Ga1 In1 N2 [R-3m] by PBEsol → cell volume per atom 10.9 Å³/atom
Al2 In1 N4 Sc1 [P-4m2], -2.4% equibiaxial strain in (100) by rSCAN → cell volume per atom 12.2 Å³/atom
In1 Re1 [P6/mmm] by SCAN+rVV10 → cell volume per atom 19.9 Å³/atom
As1 Bi3 Pb2 Zn2 [C2] by HSEsol+SOC → cell volume per atom 32.7 Å³/atom
Ga1 H4 Rb1 [F-43m], +1% equibiaxial strain in (111) by LDA → cell volume per atom 15.7 Å³/atom
HfTiN2S [I4mm] by PBEsol → cell volume per atom 18.1 Å³/atom
Cs1 Pb1 Se3 [P-1] by PET-MAD-S 1.6+D3(BJ) (machine-learned potential) → cell volume per atom 37.0 Å³/atom
Hf2 N3 Ta1 [C2/m] by r²SCAN+rVV10 → cell volume per atom 11.2 Å³/atom
Mg1 Na1 O2 Rb1 [C2/c], +1.5% equibiaxial strain in (001) by PBEsol → cell volume per atom 16.2 Å³/atom
Cu2 Zr3 [I4/mmm] by r²SCAN+SOC → cell volume per atom 18.5 Å³/atom
Ga1 In1 Li2 S3 Se1 [P1] by PBEsol → cell volume per atom 21.8 Å³/atom
La1 Pt3 [Pm-3m] by rSCAN → cell volume per atom 18.8 Å³/atom [observed: volume 16.91 Å³/atom (diffraction)]